Simulation summary

Task: estimate the r2SCAN+U result for Mg2TiO3 in P-3m1.
Answer: largest local moment 1.21 μ_B and Js 0.00 T

Q: What does r2SCAN+rVV10 give for CuZrSbO5 in P2_1/c?
A: The heat of formation is -2.18 eV atom⁻¹.

Q: What does r2SCAN+U give for SrLa2MnO6 in P21/c?
A: The theoretical smallest valence-to-conduction band separation at the same k-point is 2.81 eV.

Task: estimate the r²SCAN result for LiSc2Cr3O6(CO3)2 in P-1.
Answer: modulus of elasticity in shear 45 GPa and Young's modulus 114 GPa

Q: What does r2SCAN+U+rVV10 give for FeZrF7 in P-1?
A: The volumetric mass density is 4.18 g/cm³ and the decomposition energy (negative if stable) is 20 meV per atom.

Task: estimate the r²SCAN result for K4LiMn3H12 in Im-3m.
Answer: net magnetic moment μ 0.00 μB/atom

Q: What does r²SCAN give for the (10-10) face of Cr3Al2Ge in P-3m1?
A: The vacuum work function is 4.28 eV.

Task: estimate the optB88-vdW result for PbSn6GeS8 in R3.
Answer: volumetric mass density 4.91 g/cm³ and decomposition energy (negative if stable) 43 meV per atom

Q: What does r2SCAN+rVV10 give for Sn(OH)Br in P-42_1c (treated as non-magnetic)?
A: The heat of formation is -1.08 eV atom⁻¹.

Task: estimate the HSE result for BaIrO5 in P-1.
Answer: theoretical smallest valence-to-conduction band separation at the same k-point 1.53 eV

Task: estimate the r2SCAN+U result for NiCr2ZrO6 in R3.
Answer: net magnetic moment μ 0.40 μB/atom

Q: What does the RPA on a reaction (on r2SCAN's orbitals, with some energies from r2SCAN) give for Sc7Pd3H8 in P4/mmm (remark: with the correction of another form of a product)?
A: The RPA decomposition energy per H2 released is 1.89 eV per molecule.

Q: What does r2SCAN+rVV10 give for MnRh3Sb4 in P2/m?
A: The largest local moment is 4.06 μ_B, the Js is 0.00 T, the abs((N_↑ − N_↓)/(N_↑ + N_↓)) at EF is 0.00 % and the energy of the lowest non-ferromagnetic order relative to the ferromagnetic state is -35.5 meV per magnetic atom.

Task: estimate the HSE result for Sr2GaRuO6 in I4/m.
Answer: theoretical smallest valence-to-conduction band separation at the same k-point 2.52 eV

Q: What does r²SCAN give for the (111) face of LiMn2Al in F-43m?
A: The surface formation energy is 1.49 J/m^2.

Task: estimate the r²SCAN result for TiMo6Se6S2 in R-3.
Answer: theoretical Eg 0.00 eV

Task: estimate the r2SCAN+U+rVV10 result for CuMoO4 in Cmcm.
Answer: mean atomic volume 12.5 A^3/atom
Experiment gives CuMoO4 (P-1) a volume of 12.68 Å³/atom (diffraction).

Q: What does r²SCAN give for TiNb2Fe4Sn in P4/mmm?
A: The volumetric mass density is 8.06 g/cm³, the decomposition energy (negative if stable) is 130 meV per atom, the E_coh per atom is 4.97 eV atom⁻¹ and the density of states at the Fermi level is 0.46 per eV per atom.

Q: What does r²SCAN give for Zr2FeZn in Fm-3m?
A: The modulus of elasticity in shear is 44 GPa and the Young's modulus is 117 GPa.

Q: What does r²SCAN give for Nb2Rh2B3 in C2/c?
A: The mean atomic volume is 11.2 A^3/atom.

Q: What does the RPA on a reaction (on r2SCAN's orbitals, with some energies from r2SCAN) give for Ca2CuGe2As in R3m (reaction: uptake_N2) (remark: from its rivals)?
A: The exothermicity of N2 uptake (RPA) is 1.64 eV per molecule.

Task: estimate the r2SCAN+rVV10 result for Sr2AuSb in Fm-3m.
Answer: modulus of elasticity in shear 26 GPa and Young's modulus 64 GPa

Q: What does r²SCAN give for θ-Al2O3 in C2/m?
A: The volumetric mass density is 3.62 g/cm³, the decomposition energy (negative if stable) is 21 meV per atom and the E_coh per atom is 6.43 eV atom⁻¹.
In experiments on Al2O3 (C2/m), the density is 3.56 g/cm³ (θ, 293 K). In experiments on Al2O3 (phase not stated), the cohesive energy is 3076 kJ/mol (298 K, standard enthalpy of atomisation).

Task: estimate the r2SCAN+U+rVV10 result for BiTi2O5 in C2/m.
Answer: volumetric mass density 6.14 g/cm³ and decomposition energy (negative if stable) 50 meV per atom